Calculated properties

r2SCAN meta-GGA predicts that BaCa₂Al₂Si₂ in Immm has a V/N of 26.9 A^3/atom.
r2SCAN meta-GGA gives La₄Co₂Sn₅ in C2/m a V/N of 26.8 A^3/atom.
r2SCAN meta-GGA gives BaSrMgWO₆ in F4̄3m a V/N of 12.9 A^3/atom.
HSEsol gives Al2SbP in I-42d a V/N of 24.1 A^3/atom.
r2SCAN meta-GGA gives K4CdP2 in R-3m a V/N of 36.1 A^3/atom.
r²SCAN+rVV10 gives W₂O₄(PO₄) in P2₁2₁2₁ a V/N of 13.7 A^3/atom. When it is measured, the volume is 13.69 Å³/atom (diffraction).
r²SCAN+D4 predicts that Ag₂HfBr₆ in R3̄ has a V/N of 28.9 A^3/atom.
HSE06 hybrid DFT predicts that Hf₂GaN in P6₃/mmc has a V/N of 15.5 A^3/atom.